When Pt₅Ge (space group C2/m) is calculated with DFT (PBEsol), the near-Fermi-level density of states (DOS, window half-width ≈ 0.2 eV) is 0.899 states/eV per atom, the VRH shear modulus G is 45.65 GPa, the VRH-averaged elastic modulus E is 129.0 GPa, the Poisson's ratio (Voigt–Reuss–Hill average) is 0.413, the polycrystalline P-wave velocity is 3.999 km/s and the speed of sound (shear waves, polycrystal) is 1.540 km/s.
We ran DFT (PBEsol) on AlNbO₄ (aluminum orthoniobate) (space group I4̄m2) (-2% biaxial strain in the (001) plane) and found that its minimum optical phonon frequency ω_min at the Γ point (imaginary modes negative) is 161.5 cm^-1.
When Na₂BaP₂ (space group I4/mmm) is calculated with PET-OMAD-S (machine-learned potential), the volume per atom is 24.3 Å³/atom.
When CsBrF₂ (space group R3̄m) (+1.5% biaxial strain in the (0001) plane) is calculated with MACE-MPA-0 (machine-learned potential), the energy relative to the unstrained structure is 0.370 meV per atom and the mean in-plane stress (negative in compression) is 0.160 GPa.
We ran WC on Sr₄SeTe₃ (space group Cmmm) and found that its minimum optical phonon frequency ω_min at the Γ point (imaginary modes negative) is 50.11 cm^-1.
When NbCoCu₄ (space group F4̄3m) is calculated with SevenNet-0 (machine-learned potential), the minimum optical phonon frequency ω_min at the Γ point (imaginary modes negative) is 34.21 cm^-1.
We ran PET-OMat-S (machine-learned potential) on LaNi₂Ga (space group P6₃/mmc) and found that its VRH shear modulus G is 30.44 GPa, its VRH-averaged elastic modulus E is 81.17 GPa, its elastic tensor component C11 is 158.3 GPa, its elastic tensor component C12 is 72.74 GPa, its elastic tensor component C13 is 48.83 GPa and its elastic tensor component C33 is 100.7 GPa.
We ran HISS on YHfPdCu (space group F4̄3m) (remark: without LO-TO splitting) and found that its highest Γ-point phonon frequency is 177 cm^-1.
When CsMgAgO₂ (space group Cmme) is calculated with DFT (PBEsol), the conduction-band effective mass is 0.80 m_e.
When MnGaGe (space group P4/nmm) (-3.6% biaxial strain in the (100) plane) is calculated with DFT (PBEsol), the minimum optical phonon frequency ω_min at the Γ point (imaginary modes negative) is 89.73 cm^-1.
We ran r2SCAN meta-GGA on TiNbGa₂As₂ (space group P4mm) (on the lattice of TiNbSi2As2) (remark: without LO-TO splitting) and found that its highest Γ-point phonon frequency is 303 cm^-1.
When RbCsPdC2 (space group P3m1) is calculated with PET-OMAD-S (machine-learned potential), the volume per atom is 27.0 Å³/atom.
When rutile SnO2 (space group P42/mnm) (+0.75% biaxial strain in the (100) plane) is calculated with r2SCAN meta-GGA, the minimum optical phonon frequency ω_min at the Γ point (imaginary modes negative) is 124.0 cm^-1.
When Be3CdZn3Te7 (space group R3m) is calculated with PET-OMAD-S (machine-learned potential), the E_f is -0.33 eV/atom.
We ran rSCAN on BaCuGa (space group P-6m2) and found that its E_f is -0.20 eV/atom.
We ran r2SCAN+D3(BJ)-ATM on HfS₂ (hafnium(IV) sulfide) (space group P2₁/c) (remark: without LO-TO splitting) and found that its highest Γ-point phonon frequency is 408 cm^-1. When HfS2 (1T, P-3m1) is measured, the highest zone-centre phonon is 340.2 cm⁻¹ (300 K, Raman scattering).